Simulation summary

- zinc-blende GaP (F-43m), +1% biaxial strain in the (110) plane: PBEsol0 computed E_g 2.77 eV [lab value: GaP (F-43m): band gap = 2.24 eV (p-type)]
- Li2Ga2SiGe3O12 (P1): PBE0 computed E_g 5.66 eV
- hexagonal close-packed nickel, +1.5% (0001) biaxial strain: revPBE computed E_g 0.00 eV [lab value: unstrained Ni (Fm-3m): band gap = 0 eV (a metal, no gap)]
- SnSSe (P63mc), on the lattice of WSSe: HSEsol computed E_g 0.00 eV [lab value: SnSSe (alloy, P-3m1): band gap = 1.59 eV (nanostructure, diffuse reflectance)]
- AsPTe3 (C2/m): HSE06@PBE (remark: doubtful: the step to a band edge, which was taken from another method's bands, may not hold here) computed E_g 0.48 eV
- zinc indium scandium oxide (Zn₃InScO₆) (R3m, #160), +1% strain applied along the [112̄0] axis: TPSS computed E_g 1.14 eV
- MnBr₂ (manganous bromide) (C2/m, #12): HSEsol computed E_g 4.29 eV [lab value: MnBr2 (P-3m1): band gap = 5.1 eV (film, 2 layers, 1.7 K, scanning tunnelling spectroscopy)]
- Hf2Sn2S7Se (Cm), +1% uniaxial strain along [001]: HSE06 computed E_g 0.95 eV
- zinc-blende ZnO: PBE+D3 computed E_g 0.64 eV [lab value: band gap = 3.27 eV (zinc blende)]
- Hf₂ZrS₄Se₂, sheet, uniaxial ε = +0.8% along the shortest lattice translation: PBEsol computed E_g 0.86 eV
- 2H-AgInO2 (P63/mmc): GW (G₀W₀@PBE) computed E_g 1.50 eV [lab value: AgInO2 (3-layer polytype, R-3m): band gap = 2.1 eV (powder, diffuse reflectance)]
- tungsten chromium nitride (W₂CrN₃) (P6̄m2, #187), under 4 GPa pressure: LDA computed E_g 0.00 eV
- β-gallium monosulfide (P6₃/mmc, #194), +0.8% (0001) biaxial strain: HSE06@PBE computed E_g 2.17 eV [lab value: unstrained GaS (P63/mmc): band gap = 2.5 eV]
- intermetallic NbVGa₆ (C2/m, #12): PBEsol computed E_g 0.00 eV
- Ge3SiC (R3m), -3% uniaxial strain along [0001]: r²SCAN+rVV10 computed E_g 0.00 eV
- LaGaO₃ (lanthanum gallium oxide) (Imma, #74): HSEsol computed E_g 5.16 eV [lab value: LaGaO3 (Pnma): band gap = 4.4 eV]
- Ga3AlS6 (Cm): r²SCAN computed E_g 1.58 eV
- TiSi (titanium monosilicide) (Cmmm, #65), +1% strain applied along the [001] axis: LDA computed E_g 0.00 eV [lab value: unstrained TiSi (Pnma): band gap = 0 eV (metallic, no gap)]
- AlBN₂ (P4̄m2, #115), +1% (100) biaxial strain: GW (G₀W₀@PBE) computed E_g 4.40 eV
- Ge₃N₄ (trigermanium tetranitride) (I4̄3d, #220), under 15 GPa pressure: HSE06@PBE computed E_g 4.15 eV
- NaMnO₂ (sodium manganese(III) oxide) (C2/m, #12), same cell size and shape as NaNiO₂: HSE06 computed E_g 3.12 eV
- Al3GaSb2As2 (Fmm2): RPBE computed E_g 0.54 eV
- ordered Sn₀.₇₅Ge₀.₂₅O (Cm, #8): GW (G₀W₀@PBE) (remark: doubtful: the cell's symmetry or starting geometry may have kept it from a lower structure) computed E_g 1.78 eV
- Al₄TeSeS₂ (P3m1, #156), under 6 GPa pressure: GW (G₀W₀@PBE) computed E_g 0.80 eV